formula	space group	system	expt.	method	remark	result
ordered Sn₀.₁₂₅Ge₀.₇₅Si₀.₁₂₅	#156	B(Si), 1/4 substitution	-	r²SCAN	doubtful	DOS within ~0.4 eV of EF 0.079 states/eV per atom
PdNiAuAg	#8	-	-	LDA	doubtful	DOS within ~0.4 eV of EF 0.949 states/eV per atom; spin polarisation near the Fermi level -32.27 %
LaMnSi	#129	-	ordered moment 3.27 μB (for Mn, at 1.4 K, by neutron diffraction, on a polycrystal)	r²SCAN	-	DOS within ~0.4 eV of EF 0.657 states/eV per atom; spin polarisation near the Fermi level -54.44 %; highest spin magnetic moment among all atomic sites 2.125 μB
full-Heusler Co₂MnGa	-	Fe(Mn), 1/8 substitution	-	PBE	-	DOS within ~0.4 eV of EF 0.560 states/eV per atom; spin polarisation near the Fermi level 58.69 %; net spin magnetisation per cell 33.57 μB; highest spin magnetic moment among all atomic sites 2.698 μB
bcc tantalum	-	Taᵢ×, supercell of 32 atoms	-	PBEsol	-	DOS within ~0.4 eV of EF 1.022 states/eV per atom
MoCoNiSi₃	#160	Fe(Co), 25% Fe substitution	-	PBE	doubtful: the average over energy may be far from the value at the Fermi level itself, and can even change the other way	DOS within ~0.4 eV of EF 0.504 states/eV per atom
ordered NbAs₀.₅P₀.₅	#44	S(As), 1/9 substitution	-	optB88-vdW	-	DOS within ~0.4 eV of EF 0.298 states/eV per atom
AuInSb	Amm2	-	-	PBEsol	-	DOS within ~0.4 eV of EF 0.402 states/eV per atom
tungsten phosphide	#187	P(W)×, supercell of 36 atoms	-	PBEsol	-	DOS within ~0.4 eV of EF 0.385 states/eV per atom
Ge2Si5C	Pmm2	neutral Si vacancy (site 2 of 3), 32-atom cell	-	PBEsol	-	DOS within ~0.4 eV of EF 0.111 states/eV per atom
In2GaSb3	P3m1	neutral Ga vacancy, 24-atom cell	-	LDA	doubtful	DOS within ~0.4 eV of EF 0.305 states/eV per atom
HfWO₄	#123	Cuᵢ×, supercell of 24 atoms	-	LDA	-	DOS within ~0.4 eV of EF 0.533 states/eV per atom
GaBSb₂	#160	Se(Sb) (next to 3 B and 1 Ga), 1/14 substitution	-	PBEsol	-	DOS within ~0.4 eV of EF 0.160 states/eV per atom
(100)-oriented IrNiGe₂ surface	#31	thickness t = 3.6 Å	-	PBE	-	DOS within ~0.4 eV of EF 0.707 states/eV per atom
Hf₃NbO₈	#25	V(O)× (site 4 of 6), supercell of 24 atoms	-	PBE	doubtful	DOS within ~0.4 eV of EF 0.209 states/eV per atom
TiPt₂Se₆	#164	-	-	PBE+D3(BJ)	-	DOS within ~0.4 eV of EF 0.296 states/eV per atom